DFT results

Task: estimate the r²SCAN result for molybdenum phosphide (P6̄m2, No. 187).
Answer: atomic volume 14.4 Å^3/atom
Experiment gives it a volume of 14.35 Å³/atom (diffraction).

Q: What does r²SCAN+rVV10 give for ordered Mg₀.₂₅Cd₀.₇₅Cl₂ (R3̄m, No. 166)?
A: The atomic volume is 24.1 Å^3/atom.

Q: What does r²SCAN give for SmNiGe (Pnma)?
A: The atomic volume is 18.4 Å^3/atom.

Q: What does r²SCAN give for Ti₂CoGa₈ (P4/mmm, No. 123)?
A: The atomic volume is 15.1 Å^3/atom.

Task: estimate the r²SCAN result for Gd3O4Cl (R-3m).
Answer: atomic volume 16.6 Å^3/atom

Q: What does r²SCAN give for MoSBr (F4̄3m, No. 216)?
A: The atomic volume is 21.0 Å^3/atom.

Q: What does BEEF-vdW give for La2TbAl6 (P6/mmm)?
A: The atomic volume is 23.3 Å^3/atom.

Task: estimate the r²SCAN+rVV10 result for ErLuCl₆ (C2/c, No. 15).
Answer: atomic volume 29.2 Å^3/atom

Q: What does r²SCAN give for Ba₃La₄O₉ (R3̄m, No. 166)?
A: The atomic volume is 18.4 Å^3/atom.

Q: What does r²SCAN+rVV10 give for CsLaCdSe₃ (Cmcm, No. 63)?
A: The atomic volume is 33.4 Å^3/atom.

Q: What does r²SCAN give for LaThN2 (Pmmn)?
A: The atomic volume is 17.9 Å^3/atom.

Task: estimate the optB86b-vdW result for La₂TeI₂ (R3̄m, No. 166).
Answer: atomic volume 38.1 Å^3/atom